Calculated properties

[vdW-DF2] Ba2NiWO6 (Fm-3m): μ_spin(Ni) = 1.57 μ_B; vs measured: ordered moment = 2.3 μB (perovskite, for Ni, neutron diffraction)
[LAK] Ni2TiIn (Fm-3m): μ_spin(Ni) = 0.53 μ_B, μ_spin(Ti) = 0.05 μ_B
[RPBE] kagome-staircase nickel orthovanadate: μ_spin(Ni) = 1.52 μ_B; vs measured: ordered moment = 2.28 μB (single crystal, for Ni, 0.1 K, single-crystal neutron diffraction)
[r2SCAN+D4] calcite-type nickel carbonate: μ_spin(Ni) = 1.67 μ_B; vs measured: ordered moment = 1.9 μB (for Ni, at 4.5 K, by neutron diffraction, on a powder)
[r2SCAN+U] Mo3 Ni2 O8 (P63mc, hexagonal): μ_spin(Ni) = 1.70 μ_B; vs measured: ordered moment = 1.47 μB (hexagonal, polar honeycomb M2Mo3O8 type, single crystal, for Ni, 2 K, single-crystal neutron diffraction)
[r2SCAN+rVV10] Ni2P (P-62m): μ_spin(Ni) = 0.00 μ_B
[B3LYP] γ′-Ni3Al (Pm-3m): μ_spin(Ni) = 0.46 μ_B; vs measured: ordered moment = 0.075 μB (cubic Cu3Au type (L1_2), for Ni, magnetisation)
[BLYP] NiWO4 (P2/c): μ_spin(Ni) = 1.52 μ_B; vs measured: ordered moment = 2.25 μB (for Ni, by neutron diffraction, on a single crystal)
[MS2] polydymite (trinickel tetrasulfide): μ_spin(Ni) = 0.93 μ_B
[PBE+D3] nickel niobate (Pbcn, orthorhombic) (remark: D3 may have made this false): μ_spin(Ni) = 1.52 μ_B
[rev-vdW-DF2] B6 La1 Ni12 (Cmc21, orthorhombic): μ_spin(Ni) = 0.00 μ_B
[RPBE] monoclinic sodium nickel oxide: μ_spin(Ni) = 0.72 μ_B; vs measured: ordered moment = 1 μB (monoclinic Jahn-Teller distorted layered structure, powder, for Ni, neutron diffraction)
[PBE0] CdCl2-type nickel iodide: μ_spin(Ni) = 1.55 μ_B; vs measured: ordered moment = 1.6 μB (for Ni, at 4.2 K)
[DFT (PBE)] 1T-NiTe2 (P-3m1): μ_spin(Ni) = 0.00 μ_B
[optB86b-vdW] nickel orthotellurate (R3, rhombohedral): μ_spin(Ni) = 1.47 μ_B; vs measured: ordered moment = 1.93 μB (for Ni, 1.5 K, neutron powder diffraction)
[HSEsol] 6H-B phase of Ba3NiSb2O9: μ_spin(Ni) = 1.68 μ_B
[vdW-DF-cx] CaCu5-type lanthanum pentanickel: μ_spin(Ni) = 0.34 μ_B
[vdW-DF-cx] nickel (Fm-3m, cubic): μ_spin(Ni) = 0.68 μ_B; vs measured: ordered moment = 0.62 μB (for Ni, neutron scattering)
[AM05] L21 Ni2MnGa: μ_spin(Ni) = 0.37 μ_B, μ_spin(Mn) = 3.18 μ_B; vs measured: ordered moment = 0.24 μB (L2_1, for Ni, extrapolated to 0 K by fit, polarised neutron scattering), ordered moment = 3.84 μB (L2_1 austenite, for Mn, neutron diffraction)
[revPBE+D3] Co1 Li3 Mn1 Ni1 O6 (C2, monoclinic): μ_spin(Ni) = 1.49 μ_B, μ_spin(Mn) = 2.42 μ_B
[LAK] pyrite-type NiS2 (Pa-3): μ_spin(Ni) = 1.48 μ_B; vs measured: ordered moment = 1.17 μB (for Ni, 4.2 K, neutron powder diffraction)
[rVV10] γ-Ni31Si12: μ_spin(Ni) = 0.00 μ_B
[DFT-LDA] CdCl2-type nickel chloride: μ_spin(Ni) = 1.36 μ_B; vs measured: ordered moment = 2.11 μB (for Ni)
[AM05] perovskite KNiF3 (Pm-3m): μ_spin(Ni) = 1.47 μ_B; vs measured: ordered moment = 2.2 μB (perovskite, for Ni)
[LAK] NiSO4 (Cmcm): μ_spin(Ni) = 1.73 μ_B; vs measured: ordered moment = 2.1 μB (orthorhombic, for Ni, 4.2 K)
[revPBE+D3] infinite-layer LaNiO2: μ_spin(Ni) = 0.68 μ_B
[BEEF-vdW] L21 Ni2MnSn: μ_spin(Ni) = 0.23 μ_B, μ_spin(Mn) = 3.67 μ_B
[LAK] Ni2TiAl (Fm-3m): μ_spin(Ni) = 0.57 μ_B
[r2SCAN meta-GGA] Ni5 Pr1 (P6/mmm, hexagonal) (remark: 4f moments left out): μ_spin(Ni) = 0.50 μ_B
[revPBE] barium nickel fluoride (Cmc21, orthorhombic): μ_spin(Ni) = 1.61 μ_B; vs measured: ordered moment = 1.96 μB (for Ni, 4.2 K, powder neutron diffraction)
[OFR2] millerite (nickel(II) sulfide): μ_spin(Ni) = 0.00 μ_B; vs measured: NiS (hexagonal, P63/mmc): ordered moment = 1.7 μB (for Ni, neutron diffraction)
[r2SCAN+rVV10] tetragonal trinickel phosphide: μ_spin(Ni) = 0.00 μ_B